Computed values

Crystal & Symmetry & Functional & Result & lab value \\
\hline
orthorhombic MgFe$_{2}$As$_{2}$ & Pmma, no. 51 & DFT (r2SCAN) & mean atomic volume 18.9 A^3/atom & - \\
tetragonal CaNi$_{2}$Si$_{5}$ & P4mm, no. 99 & DFT (r2SCAN) & net spin moment 0.00 Bohr magnetons per atom & - \\
monoclinic KLiFe$_{2}$O$_{4}$ & Pc, no. 7 & DFT (r2SCAN) & density 3.19 g/cm^3; energy above the lowest-energy combination of other phases 35 meV atom⁻¹; E$_{coh}$ per atom 4.72 eV per atom & - \\
tetragonal CaUIr$_{2}$Ge$_{6}$ & P4mm, no. 99 & DFT-PBE & net spin moment 0.00 Bohr magnetons per atom & - \\
monoclinic BeSnGeO$_{4}$ & Cm, no. 8 & DFT (r2SCAN) & density 4.77 g/cm^3; energy above the lowest-energy combination of other phases 78 meV atom⁻¹; E$_{coh}$ per atom 5.16 eV per atom & - \\
monoclinic CmTa$_{4}$C$_{5}$ & C2/m, no. 12 & DFT (r2SCAN) & mean atomic volume 12.0 A^3/atom & - \\
monoclinic CsLiO & P2$_{1}$/m, no. 11 & r2SCAN+rVV10 & modulus of rigidity 9 GPa; Young's modulus of elasticity 24 GPa & - \\
BaMnO4 & Pnma & DFT (r2SCAN) & formation energy from the elements -2.18 eV per atom & formation enthalpy -282 kcal/mol \\
kagome Fe3Sn2 & R-3m & DFT-PBE & density 8.28 g/cm^3; energy above the lowest-energy combination of other phases 9 meV atom⁻¹; E$_{coh}$ per atom 4.21 eV per atom; Fermi-level density of states 0.41 per eV per atom & - \\
tetragonal LuRu$_{2}$Si$_{2}$ & I4/mmm, no. 139 & DFT (r2SCAN) & density 8.93 g/cm^3; energy above the lowest-energy combination of other phases -123 meV atom⁻¹; E$_{coh}$ per atom 6.18 eV per atom; Fermi-level density of states 0.43 per eV per atom & - \\
inverse spinel magnesium ferrite & Imma, no. 74 & DFT (r2SCAN) & density 4.57 g/cm^3; E$_{coh}$ per atom 5.28 eV per atom & MgFe2O4 (spinel, Fd-3m): density 4.51 g/cm³ \\
tetragonal HfV$_{2}$H$_{4}$ & I4$_{1}$/a, no. 88 & PBEsol+DMFT at 600 K with a fixed double counting & magnetic-ion contribution to the states at the poorer edge of the DMFT gap (0 if there is no gap or a wide band sets it) 0.0 % & - \\
Hf4Nb2O13 & Ima2 & hybrid DFT (HSE06) & formation energy from the elements -3.25 eV per atom & - \\
tetragonal SrCu$_{2}$S$_{2}$ & I4/mmm, no. 139 & r2SCAN+rVV10 & net spin moment 0.00 Bohr magnetons per atom & - \\
tetragonal Rb$_{2}$Cu$_{2}$TiS$_{4}$ & P4$_{2}$/mcm, no. 132 & DD-r2SCANH with spin-orbit coupling & calculated energy band gap 3.11 eV & optical gap 2.19 eV (at an unstated temperature, from optical measurements) \\
cubic Gd$_{2}$Mg$_{2}$CuAg$_{3}$ & Pn$\bar{3}$m, no. 224 & DFT-PBE & density 7.29 g/cm^3; energy above the lowest-energy combination of other phases 28 meV atom⁻¹; E$_{coh}$ per atom 2.94 eV per atom; Fermi-level density of states 0.89 per eV per atom & - \\
orthorhombic Tl$_{4}$HgTeSe$_{2}$ & Ibam, no. 72 & r2SCAN+rVV10 & modulus of rigidity 10 GPa; Young's modulus of elasticity 26 GPa & - \\
hexagonal Mn$_{3}$Fe$_{2}$Si$_{3}$ & P6$_{3}$/mcm, no. 193 & DFT (r2SCAN) & negative of the reaction energy for F$_{2}$ uptake 8.39 eV per molecule; F$_{2}$ uptake by weight in the first reaction step 31.6 % & - \\
orthorhombic HClO (hypochlorous acid) & P2$_{1}$2$_{1}$2$_{1}$, no. 19 & r2SCAN+rVV10 & calculated direct band gap 3.01 eV & - \\
Fe3GeTe2 & P63/mmc & r2SCAN+rVV10 & site magnetic moment (max.) 2.77 μ_B; magnetic polarization J 0.69 T; Fermi-level spin polarization magnitude 36 %; E(lowest non-FM order) − E(FM) 6 meV per magnetic atom & ordered moment 1.625 μB (for Fe, saturation moment per Fe at 0 K), saturation moment per atom 0.7391 μB (2 K, vibrating-sample magnetometry) \\
MnAgAs & P63mc & DFT (r2SCAN) & density 7.08 g/cm^3; energy above the lowest-energy combination of other phases 181 meV atom⁻¹; E$_{coh}$ per atom 3.11 eV per atom & - \\
orthorhombic LuBiO$_{3}$ & Pna2$_{1}$, no. 33 & hybrid DFT (HSE06) & calculated energy band gap 4.28 eV & - \\
monoclinic Li$_{3}$Cr$_{2}$O$_{5}$ & C2/m, no. 12 & r2SCAN+U & mean atomic volume 8.5 A^3/atom & - \\
CsTl2F3 & P31 & hybrid DFT (HSE06) & calculated direct band gap 4.71 eV & - \\